compound	symmetry	system	functional	remark	result	observed
rock-salt ZnS	Fm-3m	-	PBEsol+SOC	doubtful	N(E) within ~0.2 eV of E<sub>F</sub> 0.133 states/eV per atom	-
Ta<sub>2</sub>RuNiSi<sub>2</sub> (tantalum ruthenium nickel silicide)	R-3m	-	DFT-r2SCAN	doubtful: it includes the strain energy of another functional's geometry	E<sub>form</sub> -0.12 eV/atom	-
YGaP<sub>2</sub> (yttrium gallium phosphide)	P3m1	cell parameters taken from InGaP<sub>2</sub>	GW (G0W0 from PBE)	-	computed electronic band gap 1.13 eV	-
Bi<sub>2</sub>SeTe<sub>2</sub>	Cm	-	PBE+D3(BJ)	-	average volume per atom 30.8 A^3/atom	-
rock-salt ZrN	Fm-3m	-	DFT-PBE	-	B<sub>0</sub> 250 GPa	bulk modulus 216 GPa (single crystal, from measured single-crystal elastic constants)
La<sub>2</sub>YLuO<sub>6</sub> (lanthanum yttrium lutetium oxide)	Pm	uniaxial strain ∥ [100]: +1.5%	MACE-MPA-0 (machine-learned potential)	-	energy relative to the unstrained structure 1.023 meV per atom; σ (uniaxial, tension positive) 1.482 GPa	-
LiNa<sub>2</sub>ClBr<sub>2</sub>	P3m1	-	HSE06@PBE	-	computed E<sub>g</sub>^dir 5.385 eV	-
In<sub>8</sub>Se<sub>5</sub>S<sub>3</sub>	P3m1	-	MACE-MPA-0+D3(BJ) (machine-learned potential)	-	minimum optical phonon frequency ω<sub>min</sub> at the Γ point (imaginary modes negative) 13.03 cm^-1	-
ScBa2Cu3O7	Pmmm	-	DFT-PBEsol	-	average volume per atom 12.5 A^3/atom	-
TaMoSe4	Cm	-2% biaxial strain in the (100) plane	PBE+D3(BJ)	-	N(E) within ~0.2 eV of E<sub>F</sub> 0.568 states/eV per atom; energy relative to the unstrained structure 11.55 meV per atom; mean biaxial stress (tension positive) -4.540 GPa	-
intermetallic Fe<sub>3</sub>Co<sub>3</sub>Ni<sub>2</sub>	Pmmm	-	vdW-DF-cx	-	computed electronic band gap 0.00 eV	-
InTe	Fm-3m	at 2 GPa	DFT (LDA)	-	N(E) within ~0.2 eV of E<sub>F</sub> 0.418 states/eV per atom; ⟨v<sub>F</sub>⟩ 11.03 10⁵ m/s	-
high quartz (SiO<sub>2</sub>)	-	uniaxial strain ∥ [1-100]: -1.5%	PET-OMAD-S (machine-learned potential)	-	energy relative to the unstrained structure 1.129 meV per atom; σ (uniaxial, tension positive) -1.718 GPa	-
Hf3ZrO8	P-4m2	-	DFT (LDA)	-	average volume per atom 10.6 A^3/atom	-
ZnTe (zinc telluride)	P6<sub>3</sub>/mmc	-	DFT (LDA)	-	theoretical density 5.885 g/cc; nearest-neighbor distance averaged over all atoms 2.559 Å; unit-cell edge length a 4.432 Å; c-axis lattice parameter 6.401 Å; average distance from the Zn site to its 3 nearest neighbors 2.559 Å	ZnTe (F-43m): density 5.72 g/cm³
Ca2CuFeO4	P4/mmm	+3.6% biaxial strain in the (001) plane	DFT-PBEsol	-	total magnetic moment per atom 0.43 μB/atom	-
HfZr<sub>2</sub>TiS<sub>8</sub> (hafnium zirconium titanium sulfide)	P-4m2	-	DFT-PBE	-	average volume per atom 20.2 A^3/atom	-
YGaAl<sub>4</sub>N<sub>6</sub> (yttrium gallium aluminum nitride)	Cm	-	DFT-PBEsol	-	average distance from the Y site to its 4 nearest neighbors 2.165 Å	-
ZrS<sub>2</sub> (zirconium sulfide)	-	two-dimensional crystal	DFT-PBEsol	-	computed E<sub>g</sub>^dir 1.627 eV	-
FeNiB	Fmmm	-1% biaxial strain in the (010) plane	DFT (LDA)	-	N(E) within ~0.2 eV of E<sub>F</sub> 0.781 states/eV per atom; spin polarization near the Fermi level -22.16 %; maximum local spin moment 1.935 μB	-
Si<sub>5</sub>Ge<sub>3</sub>	P-43m	uniaxial strain ∥ [110]: -0.75%	GFN1-xTB (tight binding)	-	energy relative to the unstrained structure 0.454 meV per atom; σ (uniaxial, tension positive) -0.847 GPa	-
HfSnO<sub>4</sub> (hafnium tin oxide)	P-4m2	cell parameters taken from HfTiO<sub>4</sub>	DFT-PBE	-	minimum optical phonon frequency ω<sub>min</sub> at the Γ point (imaginary modes negative) 55.08 cm^-1	-
TaLaN<sub>2</sub>F<sub>2</sub>	Cmc2<sub>1</sub>	+1.12% [001]/[010] shear strain	CHGNet 0.3.0 (machine-learned potential)	-	energy relative to the unstrained structure 0.155 meV per atom; stress in shear 0.293 GPa	-
WMoSTe3	P3m1	-1% uniaxial strain along [1-100]	rVV10	-	unit-cell edge length a 3.468 Å; c-axis lattice parameter 13.84 Å; theoretical density 7.952 g/cc; nearest-neighbor distance averaged over all atoms 2.656 Å; shortest Mo–neighbor distance in the first coordination shell 2.737 Å; longest center-to-vertex distance in the Mo coordination polyhedron 2.750 Å	-
RuSnLaKO<sub>6</sub>	F-43m	-	DFT-PBEsol	-	total magnetic moment per atom 0.20 μB/atom	-
VCrSe<sub>2</sub> (vanadium chromium selenide)	C2/m	uniaxial strain ∥ [010]: -1.2%	DFT-PBE	-	unit-cell edge length a 6.253 Å; lattice parameter b 3.820 Å; c-axis lattice parameter 6.034 Å; theoretical density 6.014 g/cc; nearest-neighbor distance averaged over all atoms 2.577 Å; shortest Cr–neighbor distance in the first coordination shell 2.567 Å	-
TaP	Fm-3m	-	DFT-r2SCAN	-	B<sub>0</sub> 195 GPa	TaP (I41md): bulk modulus 225 GPa (synchrotron XRD in a diamond anvil cell)
MnCoNiGe	F-43m	-	PET-OMat-S (machine-learned potential)	-	average volume per atom 12.0 A^3/atom	-
intermetallic NiCu<sub>3</sub>	R-3m	-	RPBE	-	computed electronic band gap 0.00 eV	Cu0.75Ni0.25 (alloy, Fm-3m): band gap 0 eV (metallic, no gap)
Cu<sub>6</sub>SnSi (copper tin silicide)	Pmm2	uniaxial strain ∥ [010]: +1.2%	DFT-PBEsol	-	average volume per atom 12.8 A^3/atom	-
Lu<sub>2</sub>ScAlO<sub>6</sub> (lutetium scandium aluminum oxide)	P4/mmm	-	DFT-PBEsol	-	minimum optical phonon frequency ω<sub>min</sub> at the Γ point (imaginary modes negative) -330.0 cm^-1	-
Se	P3<sub>1</sub>21	-1.5% (0001) biaxial strain	PBE+D3(BJ)	-	out-of-plane strain ε<sub>⊥</sub> for the (0001) orientation 0.852 %	-